Calculated properties

When tetragonal As2CsIn3Te2 [I-4m2] is calculated with DFT-HSE06, the calculated band-gap energy is 0.95 eV.

When tetragonal potassium trichloride [P4/nmm] is calculated with DFT-r2SCAN, the calculated band-gap energy is 2.72 eV.

When Na3Bi2(PO4)3 [P63/m] is calculated with HSEsol, the calculated band-gap energy is 4.95 eV.

When triclinic LS2 [P1] is calculated with DFT-r2SCAN, the calculated band-gap energy is 5.29 eV.

When tetragonal Na2O9V4 [P4/n] is calculated with r2SCAN+U+rVV10, the calculated band-gap energy is 2.12 eV.

When tetragonal NaO6Re2 [P4/mmm] is calculated with DFT-PBEsol, the calculated band-gap energy is 0.00 eV.

We ran DD-RSH-CAM with spin-orbit coupling on HgCl [I4/mmm] and found that its calculated band-gap energy is 4.01 eV. Experiment gives HgCl (I4/mmm) a band gap of 3.5 eV.

When ClF3 [Imm2] is calculated with DFT-HSE06, the calculated band-gap energy is 4.26 eV.

When cubic Au2Cl6Re [Fm-3m] is calculated with DFT-r2SCAN, the calculated band-gap energy is 0.00 eV.

When cubic germanium monotelluride [P-43m] is calculated with DFT-HSE06, the calculated band-gap energy is 0.42 eV. Measurements on GeTe (amorphous) find an optical gap of 0.5 eV (300 K, photon energy where absorption coefficient is 100 cm-1, optical absorption).

When monoclinic BaBiF6 [C2] is calculated with DFT-HSE06, the calculated band-gap energy is 2.31 eV.

We ran G0W0 with spin-orbit coupling on tetragonal barium metatantalate [P4/mmm] and found that its calculated band-gap energy is 3.85 eV. Measurements on BaTa2O6 (orthorhombic) find a band gap of 4.1 eV.

We ran r2SCAN+rVV10 on rucklidgeite (Bi2PbTe4) and found that its calculated band-gap energy is 0.97 eV. When it is measured, the band gap is 0.23 eV (an indirect gap, at 17 K, by angle-resolved photoemission, on a single crystal).

When monoclinic H2O9Si4 [C2/c] is calculated with DD-r2SCANH, the calculated band-gap energy is 10.54 eV.

We ran DFT-HSE06 on Cu2ThSe4 [Cccm] and found that its calculated band-gap energy is 0.00 eV.

When Li4CrN3 [C2/m] is calculated with DFT-HSE06, the calculated band-gap energy is 2.13 eV.

We ran DFT-HSE06 on triclinic Co3F12Mn [P-1] and found that its calculated band-gap energy is 2.03 eV.

When monoclinic HfO6Zr2 [C2/m] is calculated with r2SCANh, the calculated band-gap energy is 4.77 eV.

When ScTiGe [I4/mmm] is calculated with DFT-PBE, the calculated band-gap energy is 0.00 eV.

When matlockite-type strontium fluoride iodide is calculated with DFT-HSE06, the calculated band-gap energy is 5.44 eV.

When trigonal FeNi2O6 [P-31m] is calculated with r2SCAN+U, the calculated band-gap energy is 1.22 eV.

We ran DFT-r2SCAN on NdRh6PbB2 [Fm-3m] (remark: 4f levels left out) and found that its calculated band-gap energy is 0.00 eV.

When rhombohedral Ba3GeHf2O9 [R-3m] is calculated with r2SCANh, the calculated band-gap energy is 5.04 eV.

When orthorhombic Ag2KNbS4 [Ama2] is calculated with HSEsol, the calculated band-gap energy is 2.78 eV.